According to HSE06, the Pt-Pd-Al compound PtPdAl2 [Fm-3m] has an electronic density of states near the Fermi level (within about 0.2 eV) of 0.257 states/eV per atom and an average Fermi velocity of 12.25 10⁵ m/s. At the r2SCAN level, Mg3Zn2O5 [R-3m] (at 6 GPa) shows a relative volume change of -3.089 %. According to PBEsol, Al2TaAsO8 [Cmmm] has a lowest ω_opt(Γ) (< 0 if imaginary) of -68.04 cm-1. At the r2SCAN level, CsRbK2Au2Sb2 [Pm] (under biaxial strain of -1% in the (001) plane) shows a calculated direct band gap of 1.298 eV. According to PBEsol, molybdenum tin carbide (Mo2SnC) [P-6m2] (fixed Mo2GaC cell) has an ab-plane electron-phonon resistivity at 300 K of 22.41 uOhm cm, a phonon contribution to the c-axis resistivity at 300 K of 34.59 uOhm cm, an electron-phonon coupling strength λ of 0.878 and an electron MFP at 300 K of 3.048 nm. According to PBEsol on HSE06 bands+SOC, tin silicide (SnSi3) [P-4m2] (external pressure of 0.5 GPa) (remark: doubtful) has an electron mobility averaged over all directions at 300 K of 1910 cm²/Vs, an ab-plane electron mobility μe at T = 300 K of 1326 cm²/Vs, an electron mobility μe in the c direction at 300 K of 3077 cm²/Vs, a μp at 300 K (isotropic average) of 3421 cm²/Vs, a μh (⊥ c, 300 K) of 3448 cm²/Vs and a μh along c at 300 K of 3369 cm²/Vs. At the PBEsol level, rubidium gallium fluoride (Rb2GaF5) [P4/mmm] shows a formation energy from the elements of -2.81 eV per atom. According to TPSS, In2B4P3Sb3 [P3m1] (remark: doubtful: it includes the strain energy of another functional's geometry) has a formation energy from the elements of 0.23 eV per atom. At the optB86b-vdW level, rhombohedral MoB2 (external pressure of 2.5 GPa) shows an electronic density of states near the Fermi level (within about 0.2 eV) of 0.314 states/eV per atom. At the HSEsol level, tungsten germanide (WGe) [P213] (remark: without LO-TO splitting) shows a highest optical phonon frequency at Γ of 308 cm-1. At the LDA level, the Zr-Nb-Al-Ga compound ZrNbAl2Ga2 [Imm2] shows a formation energy from the elements of -0.44 eV per atom. At the PBEsol level, the Mn-Fe-Zn compound MnFeZn4 [P4/mmm] (-0.8% [100] uniaxial strain) shows a cell volume per atom of 12.8 Å3/atom. In experiments on AgAlO2 (Pna21), the volume is 12.73 Å³/atom (diffraction). According to r2SCAN, AgAlO2 [Pna21] has a cell volume per atom of 12.7 Å3/atom. At the WC level, indium aluminum oxide (InAlO3) [R3m] (remark: doubtful) shows a harmonic mean of the directional hole effective masses of 1.492 m0. According to r2SCAN, Ga3SbNAs3 [Amm2] has a formation energy from the elements of 0.04 eV per atom. At the PBEsol level, strontium manganese cobalt phosphide (SrMnCoP2) [I-4m2] shows a lattice constant a of 3.780 Å, a unit cell dimension c of 11.19 Å, a ρ of 5.471 g/cm^3 and an average nearest-neighbor distance of 2.384 Å.